| crystal | space group | case | method | remark | result | lab value |
|---|---|---|---|---|---|---|
| copper mercury indium sulfide Cu2HgIn2S5 | #20 | - | HSE06 | - | calculated smallest valence-to-conduction band separation at the same k-point 1.05 eV; calculated density 5.33 g/cm3; decomposition energy ΔEd (compound minus competing phases) 3 meV per atom | - |
| Cr4GeSe8 | #216 | - | r2SCAN | without scattering by electrons or spins; metallic, and in good metals electrons carry most of the heat; the lattice part leaves out scattering by electrons, so may be too high | lattice thermal conductivity κa at 300 K from r2SCAN BTE calculations 7.61 W m⁻¹ K⁻¹; lattice thermal conductivity along the b axis at 300 K (BTE, r2SCAN) 7.61 W m⁻¹ K⁻¹; κL along c at 300 K (r2SCAN-BTE) 7.61 W m⁻¹ K⁻¹; Tr(κL)/3 of the isotopically pure material at 300 K (BTE, r2SCAN functional) 7.74 W m⁻¹ K⁻¹; r2SCAN Boltzmann-transport lattice thermal conductivity κl along the best-conducting direction at 300 K 7.61 W m⁻¹ K⁻¹ | - |
| cesium gold telluride CsAuTe | #51 | - | rev-vdW-DF2 | - | volume per atom 39 Å3/atom | volume 39.55 Å³/atom (diffraction) |
| AuGeTe | #164 | - | r²SCAN+D4 | - | calculated density 8.89 g/cm3; decomposition energy ΔEd (compound minus competing phases) 143 meV per atom; D(EF) 0.46 per eV per atom | - |
| V2Sb24O41 | #16 | - | r2SCAN | - | optical dielectric constant 5.56; lowest optic-mode frequency ω_opt,min -137 cm-1; maximum phonon frequency ω_max at Γ (with NAC) 819 cm-1 | - |
| (110)-oriented InSb2Te surface | #123 | - | LDA | - | vacuum work function 4.4 eV | - |
| Sc2SbTe | #194 | - | r²SCAN+rVV10 | - | incompressibility 72 GPa | - |
| LaYO3 | Ibca | (101) surface | r2SCAN | - | γ_surf 1.1 J m-2 | - |
| La-Th compound LaTh | #123 | - | r²SCAN+rVV10 | - | ΔEf 0.1 eV per atom | - |
| (100)-oriented AgInSiTe4 surface | #82 | - | r²SCAN+rVV10 | - | ionization potential 5.5 eV | - |
| ordered Rb1.5Na0.5CrO4 | #164 | - | r2SCAN | - | ΔEf -2.1 eV per atom | - |
| Sr6CdZr(BO3)6 | R-3 | - | r2SCAN | - | average sound velocity vm 3.37 km/s; max. P-wave velocity VP over all directions 6.14 km/s; lowest elastic wave velocity along any direction 2.61 km/s; longitudinal acoustic impedance of the polycrystalline aggregate 24.3 MRayl; κ_min (Cahill, 300 K) 1.04 W m⁻¹ K⁻¹ | - |
| cesium phosphide Cs3P7 | #76 | (120) facet | r2SCAN | perhaps lowered by a distortion | γ_surf 0.2 J m-2 | - |
| yttrium silicide Y3Si5 | #190 | - | r2SCAN | - | second-largest principal plasma energy ħω_p as a fraction of the largest 1; flat-surface solar absorptance 45 %; T_vis (daylight, 10 nm thick film) 21 %; Q_LSP (−ε′/ε″) at 633 nm 0.00; reflectivity at 633 nm 57 %; ΔR between polarizations at 633 nm 4 points | - |
| vanadium carbide V5C2 | #12 | (11-1) facet | r2SCAN | - | vacuum work function 3.5 eV | - |
| TeSe | P1 | (110) surface | r²SCAN+rVV10 | - | γ_surf 0.2 J m-2 | - |
| Sr-Ni-Ga compound SrNi3Ga2 | #191 | - | r2SCAN | - | volume per atom 16 Å3/atom | - |
| Mg2PbSiP4 | #82 | - | Boltzmann equation in r²SCAN | - | Wigner coherence term as a fraction of the total lattice thermal conductivity at 300 K (r2SCAN, Boltzmann transport) 1.00 %; lattice thermal conductivity anisotropy ratio κ_max/κ_min at 300 K (BTE, r2SCAN) 1.12; minimum over directions of the lattice thermal conductivity κl at 300 K from r2SCAN Boltzmann transport 11.59 W m⁻¹ K⁻¹; r2SCAN Boltzmann-equation mean phonon linewidth relative to frequency at 300 K 0.70 %; mean κ_lat at T = 300 K obtained by solving the phonon Boltzmann equation with r2SCAN force constants 12.51 W m⁻¹ K⁻¹ | - |
| Ca2CoTaO6 | P21/c | - | r²SCAN+U | - | calculated density 6.26 g/cm3; decomposition energy ΔEd (compound minus competing phases) 21 meV per atom | - |
| Sr-Ca-Pd compound Sr2CaPd | #62 | - | r2SCAN | - | r.m.s. velocity on the Fermi surface 3.47 10⁵ m/s; Drude plasma frequency for E ∥ a 2.39 eV; Drude plasma frequency for E ∥ b 1.81 eV; plasma energy along the c direction 2.57 eV | - |
| double perovskite Ba2InSbO6 | - | start: r²SCAN | G0W0 from r²SCAN | - | smallest direct energy gap from single-shot GW with r²SCAN orbitals and eigenvalues 3.23 eV; Eg,dir − Eg (G0W0 on r2SCAN) 0.00 eV | - |
| ordered ZnTe0.75Se0.25 | #215 | - | HSE06 | - | calculated Eg 2.1 eV | - |
| cobalt manganese oxide Co2Mn3O8 | #31 | - | r²SCAN+U | without scattering by spins | κL along a at 300 K (BTE, r2SCAN+U) 22.78 W m⁻¹ K⁻¹; lattice thermal conductivity along the b axis at 300 K (BTE, r2SCAN+U) 22.15 W m⁻¹ K⁻¹; κph ∥ c (300 K, BTE, r2SCAN with Hubbard U) 10.42 W m⁻¹ K⁻¹; lattice thermal conductivity along the most conductive direction at 300 K (BTE, r2SCAN+U) 22.78 W m⁻¹ K⁻¹; average κL at 300 K without isotope scattering (r2SCAN+U, phonon BTE) 18.50 W m⁻¹ K⁻¹ | - |
| ScTiB4 | P6/mmm | temperature: 1600 | PET-MAD corrected by r²SCAN, by classical dynamics at 300 K | - | linear thermal expansion coefficient at 300 K from molecular dynamics with a DFT-corrected potential 8.6 ppm/°C | - |